First-principles data

formula & symmetry & theory & result & experiment \\
\hline
LaLuO$_{2}$I$_{2}$ & P4mm, No. 99 & r2SCAN+D4 & formation energy -2.99 eV per atom & - \\
CaPbSb2Br4 & P21/m & DFT-HSE06 & theoretical band gap 1.63 eV & - \\
TaTc & Pm-3m, No. 221 & DFT-r2SCAN & volume 15.9 Å³ per atom & volume = 15.96 Å³/atom (diffraction) \\
PdAlO2 & R-3m & DFT-PBE & formation energy -1.98 eV per atom & - \\